First-principles data

1. Mo2SSe3 (space group P3m1): rev-vdW-DF2 (remark: doubtful: it includes the strain energy of another functional's geometry) formation energy -0.7 eV per atom
2. GaMgO4Sc (space group R3m, #160), -1.5% biaxial strain parallel to (0001): r2SCAN meta-GGA mean electron effective mass 0.44 electron masses
3. HfN3TiZr (space group Imm2, #44), -3% biaxial strain parallel to (001): DFT (PBEsol) density of states within about 0.2 eV of the Fermi level 0.366 states/eV per atom
4. GeN4Si2 (space group P2_1/m, #11), -1% biaxial strain parallel to (010): revPBE theoretical smallest direct gap 4.072 eV
5. AlLaN4Sc2 (space group I-4m2, #119): r2SCAN meta-GGA formation energy -1.4 eV per atom
6. CoCuIn (space group P3m1, #156), -1% biaxial strain parallel to (0001): DFT-LDA lattice constant a 4.152 Å, lattice constant c 5.242 Å, density 10.07 g/cm³, mean distance to the nearest neighbour 2.530 Å, shortest distance from Co to its first shell of neighbours 2.526 Å, longest distance from Co to its first shell of neighbours 3.012 Å
7. ordered SnS0.8Se1.2 (space group P-3m1, #164): rev-vdW-DF2 lattice constant a 3.794 Å, lattice constant c 30.00 Å, density 5.308 g/cm³, mean distance to the nearest neighbour 2.680 Å
8. IrNbRu5Ta (space group Pmm2, #25): DFT (PBE) lattice constant a 3.897 Å, lattice constant b 3.900 Å, lattice constant c 7.790 Å, density 13.62 g/cm³, mean distance to the nearest neighbour 2.749 Å
9. ditantalum pentoxide (space group Cmmm, #65): DFT (PBEsol) theoretical band gap 2.1 eV [observed: Ta2O5 (Amm2): band gap = 4.0 eV (powder, diffuse reflectance)]
10. CDy2F2 (space group P-3m1, #164): SevenNet-l3i5 (machine-learned potential) volume 15 Å³ per atom
11. P2TaV (space group Pmm2, #25): DFT (PBE) volume 15 Å³ per atom
12. NbO5W (space group Amm2, #38), +2.4% biaxial strain parallel to (001): DFT (PBEsol) density of states within about 0.2 eV of the Fermi level 0.451 states/eV per atom, energy relative to the unstrained cell 21.90 meV/atom, mean in-plane stress, positive in tension 10.78 GPa
13. AgAlF6Ni (space group P321, #150): PBE+U formation energy -2.7 eV per atom
14. InO4PdPr (space group I4mm, #107): MACE-MPA-0 (machine-learned potential) lowest optical phonon at the zone centre (negative if imaginary) -115.9 cm⁻¹
15. O7ScSi2Y (space group C2/c, #15), ordered C2 structure with 33% unlike-atom pairs: HSE06 hybrid DFT theoretical band gap 6.5 eV
16. InGaTe2, sheet: DFT-LDA theoretical smallest direct gap 1.391 eV
17. lead zirconate titanate 50/50 (space group Pmm2, #25): MACE-MPA-0 (machine-learned potential) (remark: doubtful: it relaxed to a cell whose proportions differ from the given one's by over 8%) bulk modulus 64 GPa [observed: PbZr0.5Ti0.5O3 (alloy): bulk modulus = 76 GPa (ceramic, sample possibly porous)]
18. AlBiLaO6Sc (space group R3, #146): DFT (PBEsol) formation energy -2.9 eV per atom
19. Al2As3GaIn3Sb3 (space group Cm, #8): PET-MAD-S 1.6 (machine-learned potential) bulk modulus 51 GPa
20. GeSi7C8 (space group P3m1): GFN1-xTB (tight binding) lowest optical phonon at the zone centre (negative if imaginary) 83.21 cm⁻¹
21. CoFe4Ni (space group Amm2, #38): DFT (PBEsol) density of states within about 0.2 eV of the Fermi level 0.955 states/eV per atom, spin polarisation near the Fermi level -65.53 %, largest spin moment on one atom 2.711 μB
22. diarsenic triselenide, two-dimensional crystal, +0.8% uniaxial strain along the shortest lattice vector: HSE06@PBE theoretical band gap 2.2 eV
23. Ti4C3N (space group Pm-3m), +1.5% uniaxial strain along [001]: DFT-LDA volume 10 Å³ per atom
24. ordered SnS0.25Se0.75 (space group P4/mmm, #123): r2SCAN meta-GGA density 5.831 g/cm³, mean distance to the nearest neighbour 2.952 Å, lattice constant a 4.210 Å, lattice constant c 11.95 Å, mean distance from the Sn site to its 6 nearest neighbours 2.981 Å